Mn$_4$Al$_{11}$ [P$\bar{1}$], (10$\bar{1}$) facet by r2SCAN => work function 4.02 eV
Bi$_5$Ir$_2$O$_{12}$ [C2/m] by r2SCAN => density 9.79 g/cm³, energy above competing phases 47 meV/atom, cohesive energy 4.27 eV/atom, states at Fermi level 0.24 per eV per atom
SrIn$_2$As$_2$ [P6$_3$/mmc] by r2SCAN => density 5.44 g/cm³, energy above competing phases -62 meV/atom, cohesive energy 3.27 eV/atom, states at Fermi level 0.00 per eV per atom
BaWN3 [P21/c], (10-1) surface by r2SCAN => surface energy 0.88 J/m2
Sc5Zr3N8 [R-3m] by r2SCAN => density 5.45 g/cm³, energy above competing phases 3 meV/atom, cohesive energy 6.85 eV/atom, states at Fermi level 0.21 per eV per atom
GeVO$_4$ [I4$_1$md] by r²SCAN+U => free path beyond which half of the heat is carried at 300 K by the Boltzmann equation in r2SCAN+U 48.5 nm, share of the heat-carrying phonons' scattering that is by four-phonon collisions at 300 K by the Boltzmann equation in r2SCAN+U 3.9 %
CuTaO3 [C2/m], temperature: 300, mass of: Cu, mass: 254.0 by Boltzmann equation in the hybrid HSE06, with Cu's mass set to 254 => share of the lattice thermal conductivity that is tunnelling between modes at 300 K by the Boltzmann equation in HSE06, with one element's mass changed 6.00 %, share of the heat-carrying phonons' scattering that is by four-phonon collisions at 300 K by the Boltzmann equation in HSE06, with one element's mass changed 14.0 %, free path beyond which half of the heat is carried at 300 K by the Boltzmann equation in HSE06, with one element's mass changed 55.1 nm, lattice thermal conductivity along a at 300 K by the Boltzmann equation in HSE06, with one element's mass changed 4.07 W/(m K), lattice thermal conductivity along b at 300 K by the Boltzmann equation in HSE06, with one element's mass changed 2.88 W/(m K), lattice thermal conductivity along c at 300 K by the Boltzmann equation in HSE06, with one element's mass changed 5.06 W/(m K)
CsSmTe$_2$ [P6$_3$/mmc] by r²SCAN+rVV10 => volume 40.2 Å³/atom
ScHf [P-6m2], (20-23) surface by r2SCAN => surface energy 1.64 J/m2
half-Heusler ZrNiSn by HSE06 => volume 18.9 Å³/atom; vs expt.: volume 18.91 Å³/atom (diffraction)
Li2Al2CrSbO8 [Cm] by r²SCAN+U => net moment 0.00 μB/atom
Zr$_3$Ag$_4$Zn$_2$ [Cccm], (111) facet by r²SCAN+rVV10 => work function 3.87 eV